DFT results

With PBEsol, we obtain for a (10-10)-oriented AgMnSe2 surface (P-3m1) (13.0 Å film) an electronic density of states near the Fermi level (within about 0.2 eV) of 0.359 states/eV per atom, a spin polarization ratio near the Fermi energy of 80.05 % and a largest on-site spin moment of 3.840 Bohr magnetons.
Calculations on a (110)-oriented Ca2Ge3O8 surface (C2/m) (15.4 Å film) with HISS (remark: doubtful: it includes the strain energy of another functional's geometry) yield a specific surface energy of 0.94 J m-2.
Calculations on a neutral v_P center in Cu3PS4 (P-43m) (32-atom cell) with HSE06 yield an electronic density of states near the Fermi level (within about 0.4 eV) of 0.450 states/eV per atom.
Calculations on the (010) surface of WMo2Ge6 (Immm) (16.4 Å film) with r²SCAN yield an electronic density of states near the Fermi level (within about 0.2 eV) of 0.416 states/eV per atom.
With r²SCAN, we obtain for B8 AlAs an electronic density of states near the Fermi level (within about 0.4 eV) of 0.190 states/eV per atom.
With DD-r2SCANH, we obtain for Y substituting for Mo in MoO3-II (P21/m) (1 in 8) a theoretical largest energy gap near the Fermi level of 3.372 eV, a theoretical energy gap between occupied and unoccupied states of 3.372 eV, a net μ_spin per cell of 3 Bohr magnetons and a largest on-site spin moment of 1.663 Bohr magnetons. Experimentally, undoped MoO3 (Pnma) has a band gap of 2.8 eV (powder, diffuse reflectance).
Calculations on N substituting for C (next to 4 Si) in Ta2TiSi2C5 (P3m1) (1 in 15) with rev-vdW-DF2 yield an electronic density of states near the Fermi level (within about 0.4 eV) of 0.386 states/eV per atom.
With HSE06, we obtain for a Co_Cu center in Cu2MnSiSe4 (Pmn2_1) (1 in 8) a unit cell dimension a of 7.952 angstrom, a length of lattice vector b of 6.835 angstrom, a unit-cell edge length c of 6.542 angstrom, an average distance from the dopant site to its 4 nearest neighbors of 2.455 angstrom and a volumetric strain based on volume per atom of 0.178 %.
Calculations on a Cd_Ga center in Sc2Ni4GaGe3 (P-4m2) (1 in 4) with GAM (remark: doubtful: it includes the strain energy of another functional's geometry) yield a substitution energy E_sub of 1.74 eV.
Calculations on a (110)-oriented Y3Zn2Ga surface (P4/mmm) (7.5 Å film) with PBEsol yield an electronic density of states near the Fermi level (within about 0.2 eV) of 0.784 states/eV per atom.
With r²SCAN, we obtain for a Cu_Cd center in CdZnGeO4 (Cmcm) (1 in 4) a theoretical largest energy gap near the Fermi level of 1.256 eV and a theoretical energy gap between occupied and unoccupied states of 1.256 eV.
With SevenNet-0 (machine-learned potential), we obtain for Ca2La3Ir2 (C2/m) (remark: without LO-TO splitting) a highest Γ-point phonon frequency of 163 cm-1.